crystal & symmetry & system & theory & remark & result & measured \\
\hline
Mo2Ta2CN3 & No. 6 & - & HSE06 & - & theoretical band gap 0.0 eV & - \\
Sn2ZrO6 & No. 162 & - & PET-OMAD-S (machine-learned potential) & - & shear modulus (Hill average) 91.19 GPa; Young's modulus (Hill average) 235.4 GPa; elastic constant C11 327.4 GPa; elastic constant C12 154.3 GPa; elastic constant C13 137.6 GPa; elastic constant C33 216.3 GPa & - \\
AuScSr2O6 & No. 225 & - & r2SCAN+D3(BJ) & - & energy of formation -2.4 eV per atom & - \\
half-Heusler TaFeSb & F-43m & +0.8% biaxial strain in the (111) plane & r2SCAN+rVV10 & - & theoretical band gap 1.1 eV & unstrained TaFeSb (F-43m): band gap 0.53 eV (room-temperature FTIR reflectance) \\
CoCeGe3 & No. 107 & uniaxially strained by +1% along [100] & PBEsol & - & volume 18 Å³ per atom & unstrained CoCeGe3 (I4mm): volume 18.34 Å³/atom (diffraction) \\
niobium diphosphide & No. 12 & uniaxially strained by +3.6% along [010] & PET-OMat-S (machine-learned potential) & - & energy relative to the unstrained cell 11.16 meV/atom; uniaxial stress, positive in tension 5.774 GPa & - \\
Zr2TaNbGe2 & P-4m2 & - & rev-vdW-DF2 & - & density of states within about 0.2 eV of the Fermi level 0.408 states/eV per atom & - \\
Mn2CaAs2 & No. 164 & biaxial ε∥ = +1%, (0001) plane & PBEsol & not the ground state & density of states within about 0.2 eV of the Fermi level 0.694 states/eV per atom; spin polarisation near the Fermi level 2.31 %; largest spin moment on one atom 2.266 μB; energy relative to the unstrained cell 1.859 meV/atom; mean in-plane stress, positive in tension 1.493 GPa & - \\
ordered KNa0.5Li0.5ZnS2 & No. 21 & - & PBEsol & without LO-TO splitting & top optical phonon 445 cm⁻¹ & - \\
TiCa2O4 & No. 139 & keeping the Ca2SiO4 lattice & M06-SX & - & theoretical band gap 4.5 eV & - \\
ordered In0.6Al0.4As0.6P0.4 & No. 160 & - & TASK & - & hole mass (harmonic mean over directions) 0.239 m_e & - \\
Ag2KSb & No. 225 & keeping the KNa2Sb lattice & LDA & - & density of states within about 0.2 eV of the Fermi level 0.236 states/eV per atom; mean Fermi velocity 6.219 10⁵ m/s & - \\
SnScMg2 & No. 123 & - & MVS & - & density of states within about 0.2 eV of the Fermi level 0.331 states/eV per atom; mean Fermi velocity 7.109 10⁵ m/s & - \\
TaNi & No. 129 & - & PBEsol & - & volume 14 Å³ per atom & - \\
NbZrCN & No. 123 & - & PET-OMAD-S (machine-learned potential) & - & shear modulus (Hill average) 147.7 GPa; Young's modulus (Hill average) 372.1 GPa; elastic constant C11 472.5 GPa; elastic constant C12 218.4 GPa; elastic constant C13 108.4 GPa; elastic constant C33 513.9 GPa & - \\
Ni2Ag4Ti2B & No. 139 & - & r2SCAN & - & density of states within about 0.2 eV of the Fermi level 0.778 states/eV per atom; spin polarisation near the Fermi level 50.43 %; largest spin moment on one atom 1.479 μB & - \\
Be4S3O & No. 215 & - & PBEsol & - & energy of formation -1.4 eV per atom & - \\
InPd2Ti & No. 123 & - & HSE06 & - & density of states within about 0.2 eV of the Fermi level 0.355 states/eV per atom; mean Fermi velocity 4.908 10⁵ m/s & - \\
Cd2BeSeTe2 & P3m1 & - & EV93 & doubtful & mean electronic relative permittivity 7.053; long-wavelength refractive index (mean over directions) 2.656 & - \\
Ag4AuCu & No. 12 & - & PBEsol & - & density of states within about 0.2 eV of the Fermi level 0.271 states/eV per atom; shear modulus (Hill average) 32.35 GPa; Young's modulus (Hill average) 89.82 GPa; Poisson's ratio (Hill average) 0.388; longitudinal speed of sound in a polycrystal 3.834 km/s; transverse speed of sound in a polycrystal 1.639 km/s & - \\
Sc2SbSe & No. 187 & - & PBEsol & - & elastic Debye temperature 341.6 K & - \\
Ag3TiF7 & R3m & +2% uniaxial strain along [11-20] & PBEsol & - & lowest optical phonon at the zone centre (negative if imaginary) 37.56 cm⁻¹; mean electronic relative permittivity 3.961; long-wavelength refractive index (mean over directions) 1.990 & - \\
ScRhNiGa & F-43m & - & HSE06 & - & theoretical band gap 0.0 eV & - \\
SnCoMn2 & No. 216 & biaxial ε∥ = +2%, (111) plane & r2SCAN & without LO-TO splitting & top optical phonon 249 cm⁻¹ & - \\
aluminium arsenide & - & biaxial ε∥ = +1.5%, (001) plane & r2SCAN & - & density 3.645 g/cm³; mean distance to the nearest neighbour 2.471 Å; shortest distance from As to its first shell of neighbours 2.471 Å; longest distance from As to its first shell of neighbours 2.471 Å; strain normal to the (001) plane -1.453 % & unstrained AlAs (cubic, F-43m): density 3.76 g/cm³ (300 K) \\
Cd3PBrI2 & No. 6 & uniaxially strained by +0.75% along [010] & r2SCAN & - & volume 36 Å³ per atom & - \\
TiIn2F6 & No. 12 & - & HSE06 & - & theoretical band gap 2.2 eV & - \\
MgSr2BN3 & No. 123 & - & PBEsol & - & lowest optical phonon at the zone centre (negative if imaginary) -186.6 cm⁻¹ & - \\
orthorhombic LaYO3 & Pnma & at 6 GPa & PBEsol & - & volume 14 Å³ per atom & - \\
Nb3VCN3 & No. 156 & - & PBEsol+DMFT & - & largest lasting moment of a d shell in the paramagnet 0.192 μB; largest instantaneous moment of a d shell 1.732 μB; mass enhancement of the quasiparticles 1.157 & - \\
L12 Pt3Fe & No. 221 & - & SCAN & not the ground state & net moment 1.2 μB per atom & Pt3Fe (disordered, Fm-3m): saturation moment per atom 1 μB (disordered by plastic deformation, 24.9 at.% Fe) \\
ordered GaP0.6Sb0.4 & No. 160 & biaxial ε∥ = +3%, (11-20) plane & HSE06 & - & energy relative to the unstrained cell 20.62 meV/atom; mean in-plane stress, positive in tension 4.400 GPa & - \\